Calculated properties

Formula & Symmetry & System & Method & Remark & Result & measured \\
\hline
elemental manganese & Im-3m, no. 229 & - & CHGNet 0.3.0 (machine-learned potential) & not the ground state & second-order elastic constant C11 141.0 GPa; second-order elastic constant C12 151.4 GPa; second-order elastic constant C44 49.87 GPa & - \\
Ta2NbCo3Ge3 & Ima2 & - & GGA-PBE & - & net spin moment 0.18 μB per atom & - \\
R8 elemental silicon & - & uniaxially strained by +0.5% along [0001] & SCC-DFTB (tight binding) & - & elastic strain energy 0.178 meV atom⁻¹; longitudinal stress in uniaxial tension (+) or compression (−) 0.606 GPa & - \\
O5 Y2 Zr1 & Cmcm, no. 63 & - & MACE-MPA-0 (machine-learned potential) & - & arithmetic mean of the Voigt and Reuss shear moduli 44.97 GPa; Young's modulus (Voigt–Reuss–Hill average) 121.7 GPa; Poisson's ratio νH in the Hill approximation 0.353; speed of sound (longitudinal, polycrystalline) 6.634 km s⁻¹; speed of sound (shear waves, polycrystal) 3.162 km s⁻¹; ΘD (elastic) 419.2 K & - \\
Ca1 O2 Sn1 & Pmma, no. 51 & - & LDA & doubtful & hole conductivity effective mass (directional harmonic mean) 0.377 m0 & - \\
ordered Cd0.5Zn0.5WO4 & P2, no. 3 & uniaxial ε_[010] = +3%, ε⊥ = 0 & HSE06@PBE & - & computed lowest direct bandgap 4.768 eV & - \\
ordered Mg0.75Zn0.25O & Cmmm, no. 65 & (001) in-plane biaxial strain of +1.2% & GGA-PBEsol & - & volume per atom 9.6 Å^3/atom & - \\
ordered Hf0.5Ti0.5SiO4 & Pmmm, no. 47 & (010) in-plane biaxial strain of -3% & PET-OMAD-S+D3(BJ) (machine-learned potential) & - & volume per atom 9.1 Å^3/atom & - \\
ordered TiVSi1.5Ge0.5 & Pmm2, no. 25 & uniaxial ε_[001] = +3%, ε⊥ = 0 & GGA-PBEsol & - & computed electronic band gap 0.00 eV & - \\
beta-trigermanium tetranitride & P6_3/m, no. 176 & uniaxially strained by -0.75% along [1-100] & GGA-PBEsol & - & elastic strain energy 0.477 meV atom⁻¹; longitudinal stress in uniaxial tension (+) or compression (−) -1.544 GPa & - \\
orthorhombic chromium monoboride & - & (001) in-plane biaxial strain of +1.6% & GGA-PBEsol & - & computed electronic band gap 0.00 eV & unstrained CrB (orthorhombic, Bf type, Cmcm): band gap 0 eV (metallic, no gap) \\
Bi2 Cu2 Mg1 O8 Sr2 & I4/mmm, no. 139 & at a pressure of 6 GPa & PBE+D3 & - & volume per atom 13.4 Å^3/atom & - \\
ordered PtP1.75Sb0.25 & R3, no. 146 & - & GGA-PBEsol & - & hole conductivity effective mass (directional harmonic mean) 0.214 m0 & - \\
WC-type molybdenum mononitride & - & (0001) in-plane biaxial strain of +1.5% & PET-OMat-S (machine-learned potential) & without LO-TO splitting & maximum zone-center phonon frequency (no LO-TO splitting) 411 cm-1 & - \\
CuSbTe2 & R-3m & - & GGA-PBE & - & density of states within about 0.2 eV of the Fermi energy 0.337 states/eV per atom; Fermi-surface average of vF 7.927 10⁵ m/s & - \\
rock salt yttrium monoselenide & - & at a pressure of 1 GPa & vdW-DF-cx & - & volume per atom 23.2 Å^3/atom & YSe (Fm-3m) at ambient pressure: volume 23.76 Å³/atom (diffraction) \\